Computed values

We ran r²SCAN with HSE06 band edges on a Ba-on-Y antisite defect in orthorhombic Ba$_{2}$Y(CO$_{3}$)$_{2}$F$_{3}$ (Pbcn, orthorhombic) (in the growth that favours it most) (remark: further charges may be stable) and found that its ΔH$_{f}$ (E$_{F}$ = E$_{VBM}$ + E$_{g}$/2) is -0.52 eV.
When the 193Ir Mössbauer spectrum of orthorhombic CaCoIr (Imma, orthorhombic) is calculated with r²SCAN, the Ir Mössbauer ΔE$_{Q}$ is -3.50 mm/s, the EFG V$_{zz}$ (Ir) is -22.6 ×10²¹ V/m² and the EFG asymmetry parameter η at the Ir site is 0.20.
When trigonal Mg$_{3}$IrCu$_{2}$ (P-3m1, trigonal) is calculated with r²SCAN, the EFG V$_{zz}$ (Ir) is -2.87 ×10²¹ V/m², the EFG asymmetry parameter η at the Ir site is 0.00, the magnitude of e²qQ/h at the Ir site is 56.7 MHz and the highest Ir NQR frequency is 28.3 MHz.
We ran DD-RSH-CAM on a Mg-for-Cu substitution in tetragonal Rb$_{2}$Cu$_{2}$TiS$_{4}$ (P4$_{2}$/mcm, tetragonal) (remark: further charges may be stable) and found that its (0/-1) thermodynamic transition level below the conduction band edge is 1.09 eV.
We ran r²SCAN on monoclinic Ba$_{6}$RhAu$_{2}$ (P2$_{1}$/c, monoclinic) and found that its EFG V$_{zz}$ (Au) is -8.14 ×10²¹ V/m², its EFG asymmetry parameter η at the Au site is 0.35, its magnitude of e²qQ/h at the Au site is 108 MHz and its highest Au NQR frequency is 54.9 MHz.
When tetragonal Sr$_{5}$Pt$_{2}$Sn (I4/mcm, tetragonal) is calculated with r²SCAN, the EFG V$_{zz}$ (Pt) is -18.5 ×10²¹ V/m² and the EFG asymmetry parameter η at the Pt site is 0.00.
We ran r²SCAN on the 197Au Mössbauer spectrum of monoclinic Mg$_{8}$AuGa$_{2}$ (C2/m, monoclinic) and found that its Au Mössbauer ΔE$_{Q}$ is -0.92 mm/s, its EFG V$_{zz}$ (Au) is -8.63 ×10²¹ V/m² and its EFG asymmetry parameter η at the Au site is 0.03.
When a F-for-O substitution in orthorhombic Ca$_{2}$VO$_{4}$Cl (Pbcm, orthorhombic) (site 8e at 0.21 0.57 0.03, in the growth that favours it most) is calculated with r²SCAN with HSE06 band edges (remark: further charges may be stable), the ΔH$_{f}$ (E$_{F}$ = E$_{VBM}$ + E$_{g}$/2) is 0.46 eV.
We ran r²SCAN + spin-orbit coupling on holes in trigonal BaSr$_{2}$Te$_{3}$ (P-3m1, trigonal) and found that its thermopower at 300 K for a doping level of 1e+21 cm⁻³ is 25 μV/K.
When Sr4IrGe (C2/c) is calculated with r²SCAN, the magnetic moment is 0.00 μB/atom.
We ran r²SCAN with HSE06 band edges on interstitial B in γ-BiB3O6 (P21/c) (in the growth that favours it most) (remark: further charges may be stable) and found that its charge-state +2 formation energy (E$_{F}$ at the VB maximum) is -1.59 eV and its charge-state +1 formation energy (E$_{F}$ at the VB maximum) is 1.42 eV.
Experiment gives Ca2FeMoO6 (P21/c) a net moment of 0.36 μB/atom (give or take 0.1, with Fe on 4% of the Mo sites, at 5 K, by SQUID magnetometry, on a polycrystal). We ran r²SCAN+U on double perovskite Ca₂FeMoO₆ and found that its magnetic moment is 0.40 μB/atom.
When tetragonal BaU$_{2}$S$_{5}$ (I4/mcm, tetragonal) is calculated with r²SCAN, the site-projected magnetic moment of U is 1.90 μB.
When tetragonal YRhPt$_{2}$ (P4/mmm, tetragonal) is calculated with r²SCAN, the EFG V$_{zz}$ (Pt) is -11.6 ×10²¹ V/m² and the EFG asymmetry parameter η at the Pt site is 0.21.
We ran r²SCAN + spin-orbit coupling on electrons in hexagonal LaAuSb (P6$_{3}$/mmc, hexagonal) (remark: The undoped crystal's own electrons and holes change the coefficient by 10 μV/K or more up to 10²⁰ per cm³ at 300 K, up to 10²⁰ at 600 K and up to 10²⁰ at 900 K, and the second set's often at heavier doping and lower temperature too. Those values, of which some even have their sign reversed, hang on the overlap, and on giving electrons and holes the same relaxation time. r2SCAN can close a real gap) and found that its thermopower at 300 K for a doping level of 1e+18 cm⁻³ is 35 μV/K, its thermopower at 300 K for a doping level of 1e+19 cm⁻³ is 30 μV/K and its thermopower at 300 K for a doping level of 1e+20 cm⁻³ is -42 μV/K.
When GdCu2InO4 (P-3m1) is calculated with r²SCAN + spin-orbit coupling, the orbital magnetic moment of gadolinium with spins along [−0.07 −0.14 1] is 0.019 μB and the Gd orbital magnetic moment (spin quantization axis along a) is 0.017 μB.